DFT results

DFT-PBE predicts that BaLu2NiO5 (space group Immm) has a volume per atom of 13.4 Å^3/atom. When BaLu2NiO5 (Pnma) is measured, the volume is 13.13 Å³/atom (diffraction).